Calculated properties

formula & symmetry & functional & remark & result & observed \\
\hline
AgP$_2$O$_6$ & No. 4 & r²SCAN & - & max. atomic moment 0.46 Bohr magnetons; magnetization 0.00 T; E(lowest non-FM order) − E(FM) -45 meV per magnetic atom & - \\
TiMnFe$_4$Si$_2$ & No. 166 & GGA-PBE & - & max. atomic moment 2.51 Bohr magnetons; magnetization 0.39 T; magnitude of the spin polarisation of the Fermi-level density of states 100 %; E(lowest non-FM order) − E(FM) 2 meV per magnetic atom & - \\
MnTiF$_7$ & No. 74 & r²SCAN+U & the magnetic order is undecided & max. atomic moment 3.31 Bohr magnetons; magnetization 0.36 T; E(lowest non-FM order) − E(FM) 0.0 meV per magnetic atom & - \\
pyrochroite Mn(OH)2 & P-3m1 & r²SCAN+rVV10 & - & max. atomic moment 4.25 Bohr magnetons; magnetization 0.00 T; E(lowest non-FM order) − E(FM) -8 meV per magnetic atom & ordered moment = 4.95 μB (for Mn, at a low temperature) \\
NaTi$_6$H$_2$Cl$_{14}$ & No. 164 & r²SCAN+rVV10 & the magnetic order is undecided & max. atomic moment 0.82 Bohr magnetons; magnetization 0.07 T; magnitude of the spin polarisation of the Fermi-level density of states 99 %; E(lowest non-FM order) − E(FM) -23 meV per magnetic atom & - \\
SrMgCo$_2$O$_6$ & No. 15 & r²SCAN+U & - & max. atomic moment 2.88 Bohr magnetons; magnetization 0.00 T; E(lowest non-FM order) − E(FM) -260.2 meV per magnetic atom & - \\
Ca4FeO5 & Cm & r²SCAN+U & - & max. atomic moment 3.34 Bohr magnetons; magnetization 0.00 T; E(lowest non-FM order) − E(FM) -131.2 meV per magnetic atom & - \\
Li$_6$Cu$_2$Zn$_3$O$_8$ & No. 25 & r²SCAN & - & max. atomic moment 0.64 Bohr magnetons; magnetization 0.00 T; E(lowest non-FM order) − E(FM) -3 meV per magnetic atom & - \\
Cs$_2$Ag$_2$F$_{13}$ & No. 2 & r²SCAN & - & max. atomic moment 0.79 Bohr magnetons; magnetization 0.04 T; E(lowest non-FM order) − E(FM) 0.0 meV per magnetic atom & - \\
Rb$_3$Ni$_4$F$_{12}$ & No. 123 & r²SCAN & - & max. atomic moment 1.89 Bohr magnetons; magnetization 0.00 T; magnitude of the spin polarisation of the Fermi-level density of states 0.0 %; E(lowest non-FM order) − E(FM) -65 meV per magnetic atom & - \\
VGeSi & P3212 & r²SCAN & - & max. atomic moment 0.30 Bohr magnetons; magnetization 0.09 T; magnitude of the spin polarisation of the Fermi-level density of states 26 %; E(lowest non-FM order) − E(FM) 3 meV per magnetic atom & - \\
Ba$_2$Sb & No. 129 & r²SCAN & - & max. atomic moment 0.26 Bohr magnetons; magnetization 0.00 T; E(lowest non-FM order) − E(FM) -6 meV per magnetic atom & - \\
LiCo$_2$CrO$_4$ & No. 12 & r²SCAN+U & - & max. atomic moment 2.59 Bohr magnetons; magnetization 1.43 T; E(lowest non-FM order) − E(FM) 7 meV per magnetic atom & - \\
Cs3Mo2Cl9 & R3m & r²SCAN+rVV10 & - & max. atomic moment 1.68 Bohr magnetons; magnetization 0.00 T & - \\
KU2O6 & P4/nmm & r²SCAN & the magnetic order is undecided & max. atomic moment 0.89 Bohr magnetons; magnetization 0.00 T; E(lowest non-FM order) − E(FM) 0.0 meV per magnetic atom & - \\
Cr(SO$_4$)(OH) & No. 9 & GGA-PBE & - & max. atomic moment 2.33 Bohr magnetons; magnetization 0.00 T; E(lowest non-FM order) − E(FM) -18 meV per magnetic atom & - \\
HgZn3CrCl8 & C2 & r²SCAN+U & - & max. atomic moment 3.30 Bohr magnetons; magnetization 0.00 T; E(lowest non-FM order) − E(FM) -102 meV per magnetic atom & - \\
Ag3Fe2O5 & C2/m & r²SCAN+U & the magnetic order is undecided & max. atomic moment 4.00 Bohr magnetons; magnetization 0.00 T; E(lowest non-FM order) − E(FM) -17 meV per magnetic atom & - \\
RuSF3 & Cc & r²SCAN & - & max. atomic moment 1.03 Bohr magnetons; magnetization 0.00 T; E(lowest non-FM order) − E(FM) -56 meV per magnetic atom & - \\
cubic Laves phase GdIr$_2$ & - & GGA-PBE & - & max. atomic moment 6.99 Bohr magnetons; magnetization 1.49 T; magnitude of the spin polarisation of the Fermi-level density of states 10 %; E(lowest non-FM order) − E(FM) 7 meV per magnetic atom & saturation moment per atom = 2.28 μB (cubic Laves) \\
Cs$_2$MgVF$_6$ & No. 225 & r²SCAN & - & max. atomic moment 2.33 Bohr magnetons; magnetization 0.23 T; E(lowest non-FM order) − E(FM) 0.0 meV per magnetic atom & - \\
Fe$_2$MnGa & No. 123 & r²SCAN & - & max. atomic moment 3.16 Bohr magnetons; magnetization 1.88 T; magnitude of the spin polarisation of the Fermi-level density of states 68 %; E(lowest non-FM order) − E(FM) 29 meV per magnetic atom & - \\
NaGdTe$_2$ & No. 166 & r²SCAN & - & max. atomic moment 7.03 Bohr magnetons; magnetization 0.00 T; E(lowest non-FM order) − E(FM) -1 meV per magnetic atom & - \\
V$_2$Ir$_6$B & No. 225 & r²SCAN & - & max. atomic moment 1.51 Bohr magnetons; magnetization 0.22 T; magnitude of the spin polarisation of the Fermi-level density of states 57 %; E(lowest non-FM order) − E(FM) 47 meV per magnetic atom & - \\